First-principles data

Within DFT (r2SCAN), BaPtO3 (C2/m) is found to have a formation energy from the elements of -1.71 eV/atom.
Lu2ZrWRu4 (R-3m) was studied in DFT (r2SCAN), where its formation energy from the elements equals -0.42 eV/atom.
wurtzite AlSb was studied in r²SCAN+rVV10, where its formation energy from the elements equals -0.23 eV/atom. When AlSb (F-43m) is measured, the formation enthalpy is -0.26092 eV/atom (298 K).
orthorhombic Al5As3S3 (I2_12_12_1, orthorhombic) was studied in r²SCAN+rVV10, where its V/N equals 22.3 Å³/atom.
hexagonal Ta2HfB2C2 (P-6m2, hexagonal) was studied in DFT (r2SCAN), where its formation energy from the elements equals -0.83 eV/atom.
monoclinic Sc3Cu4Te6 (C2/m, monoclinic) was studied in r²SCAN+rVV10, where its density ρ equals 6.26 g/cm³, its cohesive energy Ec equals 4.13 eV/atom and its density of states at the Fermi level equals 0.381 per eV per atom.
triclinic HfCu2I6 (P1, triclinic) was studied in r²SCAN+D4, where its elastic shear modulus equals 7 GPa and its E-modulus equals 17 GPa.
Within DFT (r2SCAN), orthorhombic TaMg2Li3O6 (Fddd, orthorhombic) is found to have a V/N of 9.2 Å³/atom.
the (01-12) rhombohedral PdHgF6 surface (R-3, rhombohedral) (atoms: as cut) was studied in r²SCAN+rVV10, where its semi-local DFT ionization potential (IP) equals 9.11 eV and its E_vac − E_CBM (semilocal DFT) equals 7.00 eV.
orthorhombic LaRbGeO4 (Pnma, orthorhombic) was studied in r²SCAN+rVV10, where its calculated bandgap energy equals 4.02 eV.
The (110) surface of MgGa2Te4 (Pc) was studied in DFT (r2SCAN), where its surface formation energy equals 0.38 J m⁻².
VNiB (Pnma) was studied in DFT (r2SCAN), where its bulk modulus B0 equals 280 GPa.
Pt2InSe3 (P-3m1) was studied in DFT (r2SCAN), where its net magnetic moment μ equals 0.00 μ_B/atom.
orthorhombic CrCuO4 (Imma, orthorhombic) was studied in r²SCAN+U+rVV10, where its formation energy from the elements equals -1.30 eV/atom.
Pd2AuHg (P4/mmm) was studied in DFT (r2SCAN), where its elastic shear modulus equals 37 GPa and its E-modulus equals 103 GPa.
trigonal CdMg2S3 (P-3m1, trigonal) (ion: Mn2+) was studied in a hybrid's calculation of manganese's light (HSE06 ΔSCF on r²SCAN+U's structure, scaled to measurement), where its emission energy Eem of Mn²⁺ equals 1.9 eV.